With GGA-PBEsol, we obtain for the tantalum niobium nitride TaNbN (space group Pmn2$_1$) a total magnetic moment per atom of 0.00 μB per atom.
With vdW-DF3-opt2, we obtain for the cesium platinum oxide CsPtO$_3$ (space group P6$_3$/mmc) a total magnetic moment per atom of 0.00 μB per atom.
Calculations on the sodium nickel beryllium arsenide NaNi$_2$BeAs (space group P4/nmm) with r2SCAN+rVV10 (remark: the magnetic order is undecided) yield a max. atomic moment of 0.29 Bohr magnetons, a saturation magnetization of 0.00 T, an abs((N_↑ − N_↓)/(N_↑ + N_↓)) at E$_F$ of 0.0 % and an energy change from FM to the most stable non-FM ordering of -2 meV per magnetic atom.
Calculations on the La-Cu-Zn compound LaCu$_4$Zn (space group Cmmm) with r2SCAN meta-GGA yield a total magnetic moment per atom of 0.00 μB per atom.
With r2SCAN fit to orders, we obtain for Ca2MnAs2 (space group Ibam) (transition: Néel) a Weiss constant from a fit to ordered spin states of -1186 K.
Calculations on Mn5B2P (space group I4/mcm) with GGA-PBE yield a total magnetic moment per atom of 1.00 μB per atom. When Mn5B2P (I4/mcm) is measured, the saturation moment per atom is 0.6675 μB (polycrystal, 5 K, SQUID magnetometry).
Calculations on the strontium tantalum oxide Sr$_4$Ta$_2$O$_9$ (space group C2/c) with r2SCAN meta-GGA yield a total magnetic moment per atom of 0.00 μB per atom.
With r2SCAN meta-GGA, we obtain for EuO(OH) (space group P21/m) an E$_{form}$ of -2.40 eV/atom.
Calculations on the Eu-Ni compound EuNi$_2$ (space group P6$_3$/mmc) with r2SCAN meta-GGA yield a shear modulus μ of 40 GPa and a modulus of elasticity of 105 GPa.
Calculations on the cesium vanadium fluoride CsVF$_3$ (space group Pm-3m) with HSE06 hybrid DFT yield an E$_{form}$ of -3.08 eV/atom.
Calculations on the Fe-Pt compound Fe$_8$Pt (space group R-3) with r2SCAN meta-GGA yield a total magnetic moment per atom of 2.48 μB per atom.
With r2SCAN meta-GGA, we obtain for the lithium aluminum osmium oxide LiAlOs$_2$O$_8$ (space group Cmmm) a cell volume per atom of 10.1 A^3/atom.
With r2SCAN meta-GGA, we obtain for full-Heusler Ba$_2$AuSb a total magnetic moment per atom of 0.00 μB per atom.
Calculations on the titanium manganese phosphide TiMnP (space group P-62m) (ISPIN = 1) with r2SCAN meta-GGA yield a theoretical band gap of 0.00 eV.
With r2SCAN meta-GGA, we obtain for the Ti-Mo-Tc compound Ti$_2$MoTc (space group Fm-3m) a total magnetic moment per atom of 0.00 μB per atom.
Calculations on CsMnBr2Cl3 (space group Imma) with r2SCAN+rVV10 yield an E$_{form}$ of -1.39 eV/atom.
Calculations on CaIrO3-type NaCoF$_3$ with r2SCAN+U yield a maximum altermagnetic spin splitting of 0.01 eV, an average altermagnetic (AM) splitting of opposite-spin bands of 0.001 eV and an E(lowest non-altermagnetic order) − E(lowest altermagnetic order) of 0.0 meV per magnetic atom.
Calculations on UO3·H2O (space group Cc) (no spin) with r2SCAN+rVV10 yield a cell volume per atom of 10.3 A^3/atom. As measured, UH2O4 (Pbca) has a volume of 12.59 Å³/atom (diffraction).
Calculations on the gadolinium ytterbium tin nitride GdYb$_2$SnN (space group P4/mmm) with r2SCAN meta-GGA yield a cell volume per atom of 22.2 A^3/atom.
With r2SCAN+D4, we obtain for Te11Cl2 (space group C2) a ρ of 5.49 g cm⁻³ and an E$_{hull}$ (compound itself excluded from the hull) of 49 meV atom⁻¹.
Calculations on cubic sodium sulfide with r2SCAN meta-GGA yield a ρ of 1.88 g cm⁻³ and an atomization energy per atom of 2.98 eV/atom. Experimentally, Na2S (Fm-3m) has a density of 1.86 g/cm³ (printed as specific gravity) and a cohesive energy of 2.94 eV per atom (heats of formation).
Calculations on Pr2O3 (space group C2/c) with r2SCAN meta-GGA yield an E$_{form}$ of -3.48 eV/atom. As measured, Pr2O3 (A-type (hexagonal), P-3m1) has a formation enthalpy of -1820 kJ/mol (298.15 K).
With r2SCAN meta-GGA, we obtain for the cesium thulium zinc telluride CsTmZnTe$_3$ (space group Cmcm) (remark: 4f moments left out) a total magnetic moment per atom of 0.00 μB per atom.
Calculations on ZrNi3H4 (space group P63mc) with r2SCAN meta-GGA yield a total magnetic moment per atom of 0.00 μB per atom.